ZrN [Fm$\bar{3}$m], in the TiN lattice | PBEsol+SOC | density of states within about 0.2 eV of the Fermi level: 0.256 states/eV per atom | mean Fermi velocity: 12.31 10⁵ m/s
ordered Cd$_{0.375}$Zn$_{0.625}$O [Pm] | HSE06@PBE | theoretical band gap: 1.7 eV
orthorhombic NiGe [Pnma], under uniaxial strain of +1.6% in the [100] direction | PBEsol | density of states within about 0.2 eV of the Fermi level: 0.273 states/eV per atom
Ba$_{2}$CaWO$_{6}$ [I4/m], under biaxial strain of +2.4% in the (110) plane | PET-OMAD-S (machine-learned potential) | volume: 15 Å³/atom; vs measured: unstrained Ba2CaWO6 (I4/m): volume = 14.76 Å³/atom (diffraction)